orthorhombic SrCaZr₂O₆ (Pmc2₁, orthorhombic) was studied in r2SCAN, of the electrons alone, at long wavelengths, where its refractive index equals 2.064 and its birefringence equals 0.012.

Within r2SCAN with spin-orbit coupling, monoclinic CsSbS₂ (C2/c, monoclinic) is found to have a spin splitting at the valence edge in r2SCAN of 0.000 meV, a Rashba coefficient of the valence edge in r2SCAN of 0.00 eV Å, a spin splitting at the conduction edge in r2SCAN of 0.000 meV, a Rashba coefficient of the conduction edge in r2SCAN of 0.00 eV Å and a valley splitting of the valence edge in r2SCAN of 0.000 meV.

Within r2SCAN+rVV10, monoclinic Pb₃V₂O₈ (C2/c, monoclinic) is found to have a volume of 15.0 Å³ per atom. Experiment gives Pb3V2O8 (R-3m) a volume of 16.27 Å³/atom (diffraction).

huanzalaite (MgWO₄) was studied in a calculation of effective masses (r2SCAN on HSE06's structure, without spin-orbit coupling), where its hole mass in the lightest direction equals 2.23 mₑ, its hole mass in the heaviest direction equals 5.17 mₑ, its holes' distance to the next band at their edge equals 0.24 eV, its electrons' least distance to the next band, among the states near their edge equals 0.33 eV and its holes' least distance to the next band, among the states near their edge equals 0.00 eV.

Within DFT-HSE06, Ba2SnS3F2 (Pnma) is found to have a computed band gap of 3.46 eV. As measured, Ba2SnS3F2 (orthorhombic) has a band gap of 3.21 eV (powder).

YScS2 (R-3m) was studied in DFT-r2SCAN, where its formation energy equals -2.18 eV per atom.

Within DFT-HSE06, Na4Mg4Bi3Sb (P4mm) is found to have a computed band gap of 0.99 eV.

Within r2SCAN+rVV10, tetragonal K₃In₅Se₈ (P422, tetragonal) is found to have a density of 4.96 g/cm³, an energy above competing phases of 26 meV/atom and a cohesive energy of 3.32 eV/atom.